Calculated properties

We ran PW91 on monoclinic Ge2Si in Pm, #6 and found that its theoretical band gap is 0.31 eV.
We ran DFT-HSE06 on hexagonal GaN in P6_3/mmc, #194 and found that its theoretical band gap is 2.43 eV. Experimentally, GaN (adamantine) has a band gap of 3.4 eV (300 K).
We ran HSE06@PBE on In2AlPAs2 in Cm (at 4 GPa) and found that its theoretical band gap is 1.50 eV.
When cubic Si3N4 in Fd-3m, #227 (with the lattice vectors of Ge3N4) is calculated with DFT-PBE, the theoretical band gap is 2.63 eV. Experiment gives unstrained Si3N4 (amorphous) a band gap of 5.0 eV (298 K).
When a two-dimensional (2D) nanosheet of NbSe2 (isotropic in-plane strain of +1.5%) is calculated with WC, the theoretical band gap is 0.00 eV.
We ran DFT-PBEsol on tetragonal AgCuS in P4/nmm, #129 ((100) biaxial strain, ε_∥ = +3.6%, ε_⊥ = 0) and found that its theoretical band gap is 0.00 eV. Measurements on unstrained AgCuS (room-temperature orthorhombic (beta), Cmc21) find a band gap of 1.25 eV (powder, 300 K, diffuse reflectance).
We ran DFT-r2SCAN on rhombohedral RhAgCu4 in R-3m, #166 and found that its theoretical band gap is 0.00 eV.
When tetragonal SrPbTi2O6 in P4/mmm, #123 is calculated with DFT-r2SCAN, the theoretical band gap is 2.30 eV. As measured, Pb0.5Sr0.5TiO3 (alloy) has an optical gap of 3.55 eV (film).
When trigonal HgCdSeTe in P3m1, #156 (with the lattice vectors of HgZnSeTe) is calculated with PBE0, the theoretical band gap is 1.27 eV.
We ran DFT-PBEsol on monoclinic ordered Ge0.25Si0.75 in P2_1/m, #11 and found that its theoretical band gap is 0.21 eV.
We ran HSE06@PBE on Sn3MgO4 in P4mm and found that its theoretical band gap is 1.47 eV.
We ran r2SCAN+D3(BJ) on monoclinic Cu2NCl in C2, #5 and found that its theoretical band gap is 0.00 eV.